Zr4MgSiC2 (P-6m2, hexagonal) | DFT (PBEsol) | volume 17 Å^3/atom
Sr2SiF8 (C2/m, monoclinic), +1% uniaxial strain along [001] | DFT (PBEsol) | volume 14 Å^3/atom
RbNa2Sc3Se6 (Cm) | hybrid DFT (HSE06) | volume 25 Å^3/atom
Sn2HfSiO6 (R3), -1% biaxial strain in the (0001) plane | sX-LDA | volume 14 Å^3/atom
Ca2ScWS3O3 (P1) | DFT (PBEsol) | volume 17 Å^3/atom
BaCa3Zn2 (P4mm) | PET-OMAD-S (machine-learned potential) | volume 32 Å^3/atom
Sc3Ir3Co3Al2In (Imm2, orthorhombic) | hybrid DFT (HSE06) | volume 15 Å^3/atom
BiAlO3 (P4mm), at 20 GPa | r²SCAN+SOC | volume 10 Å^3/atom
LiNbO3-type ZnTiO3 (R3c, rhombohedral), +1.6% uniaxial strain along [1-100] | PET-MAD-S 1.6 (machine-learned potential) | volume 10 Å^3/atom
niobium sulfide (NbS) (I41md, tetragonal) | DFT (PBEsol) | volume 15 Å^3/atom [experimental value: NbS (P-6m2): volume 15.55 Å³/atom (diffraction)]
strontium aluminum bismuth oxide (Sr2AlBiO6) (I4/m, tetragonal) | hybrid DFT (HSE06) | volume 12 Å^3/atom
intermetallic IrIn6 (P4/mmm, tetragonal) | TM | volume 23 Å^3/atom